Task: estimate the LDA result for N replacing P (next to 4 Ga) in InGa3P4 (indium gallium phosphide) (space group Amm2, No. 38) (1 out of 16) (remark: doubtful: it includes the strain energy of another functional's geometry).
Answer: substitution energy 0.79 eV

Q: What does WC give for platinum dibismuthide (space group P-3m1, No. 164)?
A: The density of states within about 0.4 eV of the Fermi level is 0.575 states/eV per atom.

Q: What does r²SCAN+D3(BJ) give for a neutral Nb vacancy in Nb4ZnSi (niobium zinc silicide) (space group P4/mcc, No. 124) (pure-element reservoirs, 24-atom supercell)?
A: The defect formation energy is 3.65 eV.

Q: What does HSE06 give for a neutral Pt vacancy in SrPt2Zn4 intermetallic (space group P4_2/mnm, No. 136) (pure-element reservoirs, 28-atom supercell) (remark: doubtful: it includes the strain energy of another functional's geometry)?
A: The defect formation energy is 2.02 eV.

Q: What does HSE06 give for a (001) film of InI2 (about 11 Å thick, with Cl for the outermost I)?
A: The computed smallest direct gap is 2.767 eV.

Q: What does PBEsol give for Co6GaAl5 (space group Cmmm)?
A: The bulk modulus is 196 GPa.

Q: What does HSE12s give for M-yttrium tantalate?
A: The computed widest gap near the Fermi level is 5.934 eV and the computed gap between filled and empty levels is 5.934 eV.
As measured, it has a band gap of 5.0 eV (transmittance).

Q: What does PBEsol give for a (010) slab of V9Cu intermetallic (space group Cmmm, No. 65) (5.9 Å thick film)?
A: The work function is 4.76 eV.

Task: estimate the HSE06 result for a (11-20) slab of ScInSe2 (scandium indium selenide) (space group R3m, No. 160) (7.6 Å thick film).
Answer: electron affinity 3.77 eV

Task: estimate the SevenNet-0 (machine-learned potential) result for Sc6GeS5 (space group C2/m, No. 12).
Answer: shear modulus (Hill average) 29.21 GPa, Young's modulus (Hill average) 78.98 GPa, Poisson's ratio (Hill average) 0.352, longitudinal speed of sound in a polycrystal 5.822 km/s, transverse speed of sound in a polycrystal 2.783 km/s and elastic Debye temperature 352.7 K

Q: What does LDA give for the (11-20) surface of Ni2AuInSb (space group P3m1) (6.3 Å film)?
A: The work function is 4.71 eV.

Task: estimate the HSE06 result for neutral Sn on the Si site (site 5 of 7) in SnGe4Si7 (space group P3m1, No. 156) (pure-element reservoirs, 36-atom supercell) (remark: doubtful: it includes the strain energy of another functional's geometry).
Answer: defect formation energy 0.23 eV